Computed values

Calculations on Pd6Pt2In (space group Immm, No. 71) with HISS yield a V/N of 15 Å³ per atom. With PET-OMat-S (machine-learned potential), we obtain for HfTiMoNi (space group P4mm, No. 99) a V/N of 16 Å³ per atom. Calculations on BiSF (space group P3m1, No. 156) with LDA yield a V/N of 19 Å³ per atom. As measured, GeSe (Pnma) has a volume of 22.91 Å³/atom (diffraction). With LDA, we obtain for GeSe (germanium monoselenide) (space group R-3m, No. 166) a V/N of 22 Å³ per atom. Calculations on Mg2Zn2Te3Se (space group Pm) with HSE06 yield a V/N of 30 Å³ per atom. In the lab, Cs2PbCl6 (Fm-3m) shows a volume of 31.38 Å³/atom (diffraction). With HSE06, we obtain for Cs2PbCl6 (caesium hexachloroplumbate(IV)) (space group P-3m1, No. 164) a V/N of 34 Å³ per atom. With r2SCAN, we obtain for ScMn3S4 (space group Pm-3m, No. 221) (remark: not the ground state) a V/N of 18 Å³ per atom. Calculations on BaSr2IrO6 (space group C2/m, No. 12) with PBEsol yield a V/N of 16 Å³ per atom. Calculations on La2NiAu2 (space group C2/m) with PBEsol yield a V/N of 23 Å³ per atom. Calculations on PbF3 (space group Fm-3m) with PET-MAD-S 1.6 (machine-learned potential) yield a V/N of 23 Å³ per atom. Calculations on KLi7O4 (space group P-43m) with r2SCAN yield a V/N of 10 Å³ per atom. Calculations on Ru3Co2Rh3 (space group Pmm2, No. 25) with PBEsol yield a V/N of 13 Å³ per atom.